Task: estimate the HSE06@PBE result for Ga3P2As (Cc, monoclinic).
Answer: calculated band gap 2.12 eV

Task: estimate the DFT-LDA result for Cu6ZnBi (Pmm2) (-1% biaxial strain in the (010) plane).
Answer: calculated band gap 0.00 eV

Q: What does GFN1-xTB (tight binding) give for AlB3N4 (Imm2, orthorhombic) (remark: doubtful: it relaxed to a cell whose proportions differ from the given one's by over 8%)?
A: The calculated band gap is 0.65 eV.

Task: estimate the LAK result for Ca2BiTaO6 (P21/c).
Answer: calculated band gap 0.46 eV

Task: estimate the DFT-LDA result for chromium(III) sulfide (R-3, rhombohedral) (remark: doubtful: the gap is so narrow that the bands may be crossed or inverted).
Answer: calculated band gap 0.14 eV
In experiments on it, the band gap is 0.98 eV (powder, UV-Vis absorption).

Task: estimate the r2SCAN+rVV10 result for beta-molybdenum digermanide (strained +2.4% in shear between [100] and [001]).
Answer: calculated band gap 0.00 eV
Measurements on unstrained MoGe2 (phase not stated) find a band gap of 0 eV (metallic, no gap).

Task: estimate the LDA (VWN) result for boron nitride (Fmm2, orthorhombic) ((010)-plane biaxial strain: -2.4%).
Answer: calculated band gap 3.35 eV
Measurements on unstrained BN (h-BN, P63/mmc) find a band gap of 5.9 eV (approximate).

Task: estimate the HSE06@PBE result for β-GaInO3 (under 10 GPa).
Answer: calculated band gap 3.48 eV
In the lab, GaInO3 (β-Ga2O3 type, C2/m) at ambient pressure shows a band gap of 3.3 eV (approximate).

Task: estimate the r2SCAN meta-GGA result for TiFeLa2S6 (Fm-3m, cubic) (under 4.5 GPa).
Answer: calculated band gap 0.18 eV

Task: estimate the HSE06@PBE result for MoW2O9 (Cmmm, orthorhombic) (under 10 GPa).
Answer: calculated band gap 1.88 eV

Q: What does r2SCANh give for Zn4S3Se (P3m1)?
A: The calculated band gap is 2.65 eV.

Q: What does DFT (PBEsol) give for BAlPSb (P3m1, trigonal)?
A: The calculated band gap is 0.00 eV.